Computed values

MgZn2O3 (Cm), under biaxial strain of +2% in the (001) plane, other dimensions fixed / DFT-LDA / direction-averaged hole mass m_h (harmonic mean): 0.684 m0
Lu2CoIn3 (P63/mmc), spins antiparallel between neighbouring (0001) planes / GGA-PBEsol / density: 10.11 g/cm^3 / mean nearest-neighbour distance: 2.851 Å
InFeO3 (R-3) / GGA-PBEsol / magnetization M: 0.0 μB per atom
MnFe2Ni9 (P-3m1), uniaxial strain ∥ [1-100]: +1.5%, transverse dimensions constant / GGA-PBEsol / magnetization M: 1.2 μB per atom
CoNi3 (Cmmm), -1% biaxial strain in the (001) plane / vdW-DF-cx / magnetization M: 0.9 μB per atom; vs measured: unstrained Co0.25Ni0.75 (alloy, fcc, Fm-3m): saturation moment per atom = 0.876 μB (298 K)
Co (Fm-3m), +1% uniaxial strain along [111] / DFT-LDA / cell volume per atom: 10 Å³/atom; vs measured: unstrained Co (Fm-3m): volume = 11.17 Å³/atom (diffraction)
NdCoO3 (Pm-3m) / GGA-PBEsol / E_f: -2.2 eV/atom
Ba2ZrTiO6 (Fm-3m), initially R3m / WC / relative energy vs. the Fm-3m polymorph: 0.00 meV per atom
SnTiS2Se2 (P3m1), (0001) biaxial strain, ε = -0.5% / rVV10 / perpendicular strain ε_⊥ along the (0001) normal: 0.402 %
L12 Pd3Au, (110) biaxial strain, ε = +2% / r²SCAN / lowest q = 0 optical phonon frequency ν_opt (minus sign if imaginary): 110.4 cm⁻¹
MnFeTiO5 (Cm) / HSE / calculated direct band gap: 2.385 eV / largest atomic spin magnetic moment: 3.911 Bohr magnetons
ScGe2InTe5 (P3m1), +1% biaxial strain in the (0001) plane, other dimensions held / GGA-PBE (remark: doubtful: it includes the strain energy of another functional's geometry) / energy relative to the unstrained structure: 3.489 meV per atom